crystal & space group & case & method & result & measured \\
\hline
alpha-LiAlSi2O6 & - & - & r²SCAN+rVV10 & K_0 151 GPa & bulk modulus = 144 GPa (spodumene HT-C2/c) \\
cubic calcium fluoride & - & - & r²SCAN0 & maximum Gamma-point phonon wavenumber with the LO-TO correction 487 cm⁻¹; LO phonon frequency at Γ 487 cm⁻¹ & zone-centre LO phonon = 475 cm⁻¹ (fluorite, 298 K) \\
h-lutetium manganite & P63cm & - & PBE0 & unit-cell edge length a 6.038 Å; c-axis lattice parameter 11.349 Å & a = 6.035, c = 11.36 Å (hexagonal, LuMnO3 type, prepared at 1400 °C, air-quenched) \\
OsO2 & P42/mnm & - & HSEsol & unit-cell edge length a 4.466 Å; c-axis lattice parameter 3.155 Å & a = 4.51, c = 3.19 Å (tetragonal) \\
monoclinic Cu2GeS3 & Cc & - & DFT-PBEsol & elastic tensor component C33 146 GPa; elastic tensor component C44 29.7 GPa; elastic tensor component C66 42.0 GPa & - \\
chromium trifluoride & R-3c & - & DFT-PBEsol & V/N 12 Å3/atom & - \\
thiospinel manganese thiochromite & - & - & DFT-PBEsol & formation energy -0.7 eV atom⁻¹ & - \\
Y3Ga5O12 & Ia-3d & on the r2SCAN structure & G0W0 from r²SCAN, plus r²SCAN's shift by spin-orbit coupling & computed E_g^dir 6.03 eV & optical gap = 5.5 eV (295 K, absorption onset) \\